Simulation summary

We ran DFT (PBEsol) on wurtzite AsGa and found that its unit-cell edge length a is 3.991 Å, its c is 6.578 Å, its crystal density is 5.293 g/cc and its ⟨dNN⟩ is 2.449 Å. Experiment gives it a = 3.989, c = 6.564 Å (powder). Experiment gives AsGa (phase not stated) a density of 5317 kg/m³ (4 K).
We ran r²SCAN+D3(BJ) on S₇SeSn₂Zr₂ (space group P3m1) (at a pressure of 0.5 GPa) and found that its direction-averaged hole mass mh (harmonic mean) is 0.338 mₑ.
When O₈SiSnTi₂ (space group Pmmm) (at a pressure of 16 GPa) is calculated with DFT (PBEsol), the conduction-band effective mass is 0.87 mₑ.
When Fe₄SrZr (space group F4̄3m) (at a pressure of 16 GPa) is calculated with MACE-MPA-0 (machine-learned potential), the mean atomic volume is 14 A^3/atom.
When Li₂NbO₆Ta (space group R3) (+2.25% (101̄0) biaxial strain, out-of-plane dimension fixed) is calculated with RPBE, the E(ε) − E(0) is 6.186 meV per atom and the mean biaxial stress (tension positive) is 3.449 GPa.
We ran DFT (PBE) on CGe₃ (space group P6₃mc) (+2.25% (0001) biaxial strain, out-of-plane dimension fixed) and found that its electronic density of states near the Fermi level (within about 0.2 eV) is 0.143 states/eV per atom, its E(ε) − E(0) is 9.467 meV per atom and its mean biaxial stress (tension positive) is 3.934 GPa.
When K4SnTe4 (space group P-43m) is calculated with PW91, the computed minimum direct band gap is 0.866 eV.
We ran DFT (PBEsol) on ZrTi4N5 (space group R-3m) (+1% uniaxial strain along [0001]) and found that its avg. transverse strain εT is -0.283 %.
When Nb2Mo3 (space group I4/mmm) is calculated with PET-MAD-S 1.6 (machine-learned potential), the Voigt–Reuss–Hill shear modulus is 64.86 GPa, the Young's modulus (Voigt–Reuss–Hill average) is 170.2 GPa, the elastic modulus C11 is 272.1 GPa, the elastic modulus C12 is 93.76 GPa, the elastic modulus C13 is 90.64 GPa and the elastic modulus C33 is 265.6 GPa.
We ran HSE06 hybrid DFT on cubic perovskite CoO₃Sr (-2.4% (001) biaxial strain, out-of-plane dimension fixed) and found that its total magnetic moment per atom is 0.4 μB/atom. As measured, unstrained CoO3Sr (cubic perovskite, Pm-3m) has a saturation moment per atom of 0.5 μB.
When high quartz (O₂Si) is calculated with Vashishta (force field), the mean atomic volume is 13 A^3/atom. As measured, it has a volume of 13.23 Å³/atom (diffraction).
We ran DFT (PBEsol) on ordered NiSi₀.₂₅Ge₀.₇₅ (space group Pm) and found that its mean atomic volume is 13 A^3/atom.
We ran GFN1-xTB (tight binding) on TaNb3Se8 (space group P3m1) and found that its mean atomic volume is 18 A^3/atom.
We ran PET-OMat-S (machine-learned potential) on Pb2GeSn (space group P3m1) and found that its heat of formation is 0.2 eV atom⁻¹.
When In4AlN2As3 (space group C2) is calculated with DFT (PBEsol), the N-site bond length averaged over the 4 nearest neighbours is 2.142 Å.
We ran DFT (PBEsol) on Cu₂Ru (space group Fm3̄m) and found that its mean atomic volume is 15 A^3/atom.
We ran PET-OMAD-S (machine-learned potential) on vacancy-ordered double perovskite Cl₆Cs₂W (space group Fm3̄m) and found that its Voigt–Reuss–Hill shear modulus is 7.25 GPa, its Young's modulus (Voigt–Reuss–Hill average) is 18.08 GPa, its elastic modulus C11 is 19.38 GPa, its elastic modulus C12 is 8.19 GPa, its elastic modulus C44 is 8.62 GPa and its ν (Hill average) is 0.247.
We ran PBE+D3(BJ) on AsSbSeTe₂ (space group R3m) and found that its heat of formation is -0.1 eV atom⁻¹.
We ran PET-MAD-S 1.6 (machine-learned potential) on CdZn2Te3 (space group P3m1) (-1% uniaxial strain along [1-100]) and found that its E(ε) − E(0) is 0.458 meV per atom and its σ_uniaxial (tensile > 0) is -0.505 GPa.
When hieratite (F₆K₂Si) is calculated with MS2 (remark: doubtful), the direction-averaged hole mass mh (harmonic mean) is 5.588 mₑ.
We ran DFT (PBEsol) on W3HfSi5 (space group Cm) and found that its heat of formation is -0.3 eV atom⁻¹.
When HfNb2N3 (space group P-3m1) is calculated with rSCAN, the electronic density of states near the Fermi level (within about 0.2 eV) is 0.407 states/eV per atom.
When ordered Sn₀.₇₅Ge₀.₂₅O₂ (space group Cmmm) (-2% [001] uniaxial strain) is calculated with DFT (PBE), the conduction-band effective mass is 0.18 mₑ.
We ran DFT-LDA on NiCu (space group Pm-3m) and found that its total magnetic moment per atom is 0.0 μB/atom.